Calculated properties

compound  space group  measured  functional  result
Hg4 Se3 Te1  Amm2  -  DFT (r2SCAN)  energy of formation -0.23 eV/atom
scandium orthophosphate  P2/c  ScPO4 (I41/amd): volume 10.50 Å³/atom (diffraction)  DFT (PBEsol)  volume 9.3 Å³/atom